Computed values

crystal, space group, case, functional, remark, result, experimental value
Ti2RuAl (110), P4/mmm, 4.4 Å thick film, PBEsol, -, surface energy 2.06 J/m2, -
face-centered cubic palladium (001), -, 11.6 Å thick film, PBE, -, density of states within about 0.2 eV of the Fermi level 2.209 states/eV per atom, -
Th2Al5Pt, Amm2, -, MACE-MPA-0 (machine-learned potential), -, elastic Debye temperature 257.2 K, -
monoclinic Cr5Te8, C2/m, -, PBE, -, magnetic moment 1.10 μB/atom, "CrTe1.6 (alloy, C2/m): saturation moment per atom 0.9231 μB (saturation magnetization)"
CsCl-type cesium iodide (110), -, 16.5 Å thick film, rSCAN, doubtful: it includes the strain energy of another functional's geometry, surface energy 0.13 J/m2, -
Ga2Al2N3As, Pm, "neutral nitrogen monovacancy (site 1 of 3), pure-element reservoirs, 32-atom supercell", PET-OMAD-S (machine-learned potential), -, formation energy 2.90 eV, -
YNb6Sn6, P6/mmm, "aluminum-for-tin substitution (site 2 of 3), 4.17% Al doping", PBE, -, density of states within about 0.4 eV of the Fermi level 0.452 states/eV per atom, -
hcp zirconium, -, "neutral monovacancy, 36 atoms/cell", PBEsol, -, mean outward shift of the defect site's first shell of neighbours -0.023 Å; largest shift of a host atom 0.041 Å, -
A15 Mo3Pt, Pm-3n, "neutral Pt-on-Mo antisite, 32-atom cell", PBEsol, -, mean outward shift of the defect site's first shell of neighbours -0.002 Å; largest shift of a host atom 0.070 Å, -
ordered MgSn0.5Si0.5N2, Pc, -, rVV10, doubtful, hole mass (harmonic mean over directions) 1.998 m_e, -
Ga6As2PSb3, P31m, -, PBE, -, energy of mixing from Ga2AsSb and Ga2PSb in the P3m1 structure -1.380 meV/atom, -
Ti3CoNi2GeSi2, Pm, -, MACE-MPA-0 (machine-learned potential), -, shear modulus (Hill average) 79.26 GPa; Young's modulus (Hill average) 206.6 GPa; highest zone-centre vibration of the computed cell 401.0 cm⁻¹; energy of mixing from Ti3Co3GeSi2 and Ti3Ni3GeSi2 in the P-6 structure -3.567 meV/atom, -
ordered Hf0.5Ti0.5N, P4/mmm, "neutral nitrogen monovacancy (next to 4 Hf and 2 Ti), pure-element reservoirs, 32-atom supercell", PET-MAD-S 1.6 (machine-learned potential), -, formation energy 3.15 eV, -
antimony(III) telluride, -, "neutral tellurium monovacancy (6-fold site) in a sheet, with -2% equibiaxial in-plane strain applied to a 45-atom cell", PW91, doubtful, net spin moment of the cell 0.500 μB; largest spin moment on one atom 0.049 μB, -
Li7Sn2, Cmmm, "indium-for-tin substitution (next to 14 Li), site fraction 1/8", PBE, -, density of states within about 0.4 eV of the Fermi level 0.205 states/eV per atom, -
HfZrSe2Te2, Pm, "sheet, 3 layers", PBEsol, "doubtful: the k-mesh, or the interpolation on it, may be too coarse", density of states within about 0.2 eV of the Fermi level 0.205 states/eV per atom, -
CuAu-ordered GaAs0.5P0.5, -, -, r2SCAN, -, volume 21.7 Å³/atom, -
Ga4Al2P5As, Cm, -, PBEsol, -, formation energy -0.42 eV/atom, -
IrCuAl4, I422, "neutral iridium monovacancy, pure-element reservoirs, 24-atom supercell", PBEsol, -, formation energy 2.71 eV, -
ordered AlP0.8As0.2, I-4, -, r2SCAN, -, lattice constant a 8.714 Å; lattice constant c 5.512 Å, -
2H-tungsten disulphide, -, "atomically thin sheet, 4 layers thick", PBE0@PBE, -, calculated smallest direct gap 2.982 eV, "bulk WS2 (P63/mmc): smallest direct gap 1.98 eV (300 K, A exciton transition energy, exciton binding not added)"
CuSe2, Pa-3, -, PET-OMAD-S (machine-learned potential), -, volume 18.3 Å³/atom, CuSe2 (Pnnm): volume 20.40 Å³/atom (diffraction)
ordered Mg0.5Cd0.25Zn0.25O, P4/mmm, "nitrogen-for-oxygen substitution (next to 2 Cd and 4 Mg), site fraction 1/16", HSEsol, doubtful, calculated widest gap near the Fermi level 0.745 eV, -
ordered In0.5Ga0.5As0.5Sb0.5, R3m, "neutral gallium monovacancy, pure-element reservoirs, 28-atom supercell", LDA, doubtful: it includes the strain energy of another functional's geometry, formation energy 2.41 eV, -
LaNiZn (10-10), P-62m, 6.3 Å thick film, LDA, -, work function 2.98 eV, -
MgTa2O6, P42/mnm, "(001) surface, 4.6 Å film", PBE0@PBE, -, electron affinity 4.61 eV, -
"silver(I,III) oxide", P42/mmc, "lithium-for-silver substitution, 12.5% Li doping", PBEsol, -, lattice constant c 5.458 Å; mean distance from the doped site to its 4 nearest neighbours 2.091 Å; change in volume per atom -3.702 %, -
GaAlO3, R3m, "atomically thin sheet, layer count 1", PBE+D3(BJ), -, calculated band gap 1.51 eV, "GaAlO3 (alloy, R-3c): band gap 6.45 eV (film, XPS energy-loss onset)"
Ga4PNAs2, Pm, -, GFN1-xTB (tight binding), -, volume 20.8 Å³/atom, -
cotunnite-type calcium hydride (010), -, 7.1 Å thick film, r2SCAN, -, ionization potential 4.78 eV, -
Sc3AlIn2N6, P31m, -, RPBE, -, calculated widest gap near the Fermi level 1.704 eV; calculated gap between filled and empty levels 1.704 eV, -
ordered In0.5Ga0.375Al0.125N, Cm, "neutral gallium monovacancy (site 3 of 3), 32 atoms/cell", r2SCAN, -, net spin moment of the cell 3 μB; largest spin moment on one atom 0.635 μB, -